According to r²SCAN, trigonal Pt2CuAl2 (No. 156) has an electronic density of states near the Fermi level (within about 0.2 eV) of 0.439 states/eV per atom.
At the PBE level, ZrMoN2 (P-6m2) (-1% biaxial strain in the (10-10) plane) shows an electronic density of states near the Fermi level (within about 0.2 eV) of 0.466 states/eV per atom.
According to PBE, MgLa2WO6 (R-3) (+1.2% biaxial strain in the (11-20) plane) has an electronic density of states near the Fermi level (within about 0.2 eV) of 0.503 states/eV per atom, an E_strain of 2.644 meV per atom and an avg. in-plane stress (+ = tension) of 2.689 GPa.
According to r²SCAN, trigonal SnSi4C3Ge2 (No. 156) has an electronic density of states near the Fermi level (within about 0.2 eV) of 0.223 states/eV per atom.
At the PBE level, monoclinic FeCoPt2B4 (No. 6) (+1.6% (100) biaxial strain) (remark: doubtful: the average over energy may be far from the value at the Fermi level itself, and can even change the other way) shows an electronic density of states near the Fermi level (within about 0.2 eV) of 0.254 states/eV per atom.
According to WC, cubic Cu2AuSn (No. 225) has an electronic density of states near the Fermi level (within about 0.2 eV) of 0.249 states/eV per atom and a mean carrier speed at the Fermi energy of 11.42 10⁵ m/s.
According to PBE, monoclinic ordered Zr0.5Hf0.5GeSi (No. 5) has an electronic density of states near the Fermi level (within about 0.2 eV) of 0.323 states/eV per atom.
At the LDA level, Ni2SeTe (P-6m2) shows an electronic density of states near the Fermi level (within about 0.2 eV) of 0.602 states/eV per atom and a mean carrier speed at the Fermi energy of 4.455 10⁵ m/s.
At the PBEsol level, Ta (Im-3m) shows an electronic density of states near the Fermi level (within about 0.2 eV) of 1.310 states/eV per atom, a mean carrier speed at the Fermi energy of 6.112 10⁵ m/s, a shear modulus (VRH average) of 72.49 GPa, an E_Hill of 194.9 GPa, an elastic tensor component C11 of 288.2 GPa and an elastic tensor component C12 of 169.0 GPa. Experiment gives it a shear modulus of 68.9 GPa (fiber), a Young's modulus of 186 GPa (body-centered cubic, 298 K), a C11 of 262 GPa (single crystal, 298 K) and a C12 of 161 GPa (bcc, single crystal, 298 K).
At the optB86b-vdW level, B2 ScCu (Pm-3m) shows an electronic density of states near the Fermi level (within about 0.2 eV) of 0.692 states/eV per atom and a mean carrier speed at the Fermi energy of 4.739 10⁵ m/s.
According to LDA, tetragonal Sr2ZrRuO6 (No. 87) (remark: doubtful: the average over energy may be far from the value at the Fermi level itself, and can even change the other way) has an electronic density of states near the Fermi level (within about 0.2 eV) of 0.323 states/eV per atom.
According to PBEsol, trigonal InBNSb (No. 156) (under biaxial strain of +2.4% in the (0001) plane, other dimensions fixed) has an electronic density of states near the Fermi level (within about 0.2 eV) of 0.143 states/eV per atom, an E_strain of 13.56 meV per atom and an avg. in-plane stress (+ = tension) of 5.074 GPa.
At the PBE level, orthorhombic MnFePtCo (No. 47) shows an electronic density of states near the Fermi level (within about 0.2 eV) of 0.813 states/eV per atom, a spin polarisation near the Fermi level of -52.07 % and a largest local magnetic moment (spin contribution) of 3.483 Bohr magnetons.
At the PBE level, a sheet of TeMoO6 (on the lattice of WMoO6) (remark: doubtful) shows an electronic density of states near the Fermi level (within about 0.2 eV) of 0.151 states/eV per atom.
According to revTPSS, rhombohedral MnSbO3 (No. 160) (-3% (0001) biaxial strain) (remark: doubtful) has an electronic density of states near the Fermi level (within about 0.2 eV) of 0.129 states/eV per atom and a spin polarisation near the Fermi level of 99.83 %.
At the PBE level, orthorhombic LaLuNi2O6 (No. 44) ((110)-layered antiferromagnetic order) shows an electronic density of states near the Fermi level (within about 0.2 eV) of 0.412 states/eV per atom, a largest local magnetic moment (spin contribution) of 0.000 Bohr magnetons and a total energy relative to the FM-initialised calculation of 55.58 meV per Ni atom.
According to PBEsol, PdSn4 (Ccce) (-1% uniaxial strain along [001]) has an electronic density of states near the Fermi level (within about 0.2 eV) of 0.347 states/eV per atom, an E_strain of 0.736 meV per atom and a uniaxial tensile stress (negative in compression) of -0.844 GPa.
At the AM05 level, a 2D sheet of CoTe2 shows an electronic density of states near the Fermi level (within about 0.2 eV) of 0.732 states/eV per atom.
According to r²SCAN, Ni has an electronic density of states near the Fermi level (within about 0.2 eV) of 1.264 states/eV per atom, a mean carrier speed at the Fermi energy of 3.461 10⁵ m/s, a spin polarisation near the Fermi level of -77.61 % and a largest local magnetic moment (spin contribution) of 0.759 Bohr magnetons. Measurements on it find an ordered moment of 0.6 μB (for Ni, reduced to saturation at 0 K).
At the LDA level, D03 Fe3Al shows an electronic density of states near the Fermi level (within about 0.2 eV) of 0.890 states/eV per atom, a mean carrier speed at the Fermi energy of 2.427 10⁵ m/s, a spin polarisation near the Fermi level of -35.90 % and a largest local magnetic moment (spin contribution) of 2.329 Bohr magnetons. Experimentally, it has an ordered moment of 1.46 μB (D03, for Fe, Fe1 site).
According to PBE, monoclinic PdCoSi2 (No. 11) (uniaxial [100] strain of +2.25%, laterally clamped) has an electronic density of states near the Fermi level (within about 0.2 eV) of 0.338 states/eV per atom, an E_strain of 5.589 meV per atom and a uniaxial tensile stress (negative in compression) of 5.879 GPa.
According to revTPSS, PtCu3 (Pm-3m) (at 7.5 GPa) (remark: doubtful) has an electronic density of states near the Fermi level (within about 0.2 eV) of 0.458 states/eV per atom and a mean carrier speed at the Fermi energy of 5.232 10⁵ m/s.
At the WC level, trigonal CoAu2InBi (No. 156) shows an electronic density of states near the Fermi level (within about 0.2 eV) of 1.006 states/eV per atom, a spin polarisation near the Fermi level of -57.30 % and a largest local magnetic moment (spin contribution) of 1.738 Bohr magnetons.
At the revPBE level, TiPdSi2 (P4/mmm) (on the lattice of TiNiSi2) shows an electronic density of states near the Fermi level (within about 0.2 eV) of 0.458 states/eV per atom and a mean carrier speed at the Fermi energy of 4.467 10⁵ m/s.
According to r²SCAN, hexagonal LuAl3 (No. 194) has an electronic density of states near the Fermi level (within about 0.2 eV) of 0.323 states/eV per atom.
According to PBE, anti-CdI2-type Ta2C (under biaxial strain of +2% in the (0001) plane, other dimensions fixed) has an electronic density of states near the Fermi level (within about 0.2 eV) of 0.255 states/eV per atom, a mean carrier speed at the Fermi energy of 4.086 10⁵ m/s, an E_strain of 21.14 meV per atom and an avg. in-plane stress (+ = tension) of 11.63 GPa.
According to PBEsol+U, MnFeSb2O6 (Cm) has an electronic density of states near the Fermi level (within about 0.2 eV) of 0.180 states/eV per atom, a spin polarisation near the Fermi level of -21.96 % and a largest local magnetic moment (spin contribution) of 4.335 Bohr magnetons.
At the PBEsol level, NbTa2C3 (P-62m) (at 10 GPa) shows an electronic density of states near the Fermi level (within about 0.2 eV) of 0.778 states/eV per atom.
According to PBEsol, cubic Au3Al (No. 221) has an electronic density of states near the Fermi level (within about 0.2 eV) of 0.323 states/eV per atom, a mean carrier speed at the Fermi energy of 10.84 10⁵ m/s, a shear modulus (VRH average) of 25.96 GPa, an E_Hill of 73.90 GPa, an elastic tensor component C11 of 184.3 GPa and an elastic tensor component C12 of 149.5 GPa.
According to PBE, trigonal Mo2Nb2CN3 (No. 156) has an electronic density of states near the Fermi level (within about 0.2 eV) of 0.336 states/eV per atom.
At the PBEsol level, TiSi (Cmmm) shows an electronic density of states near the Fermi level (within about 0.2 eV) of 0.566 states/eV per atom and a mean carrier speed at the Fermi energy of 4.460 10⁵ m/s.
According to PBE, tetragonal Ba2FeSnO6 (No. 123) (-1.5% strain applied along the [001] axis) (remark: doubtful) has an electronic density of states near the Fermi level (within about 0.2 eV) of 0.091 states/eV per atom and a spin polarisation near the Fermi level of 17.17 %.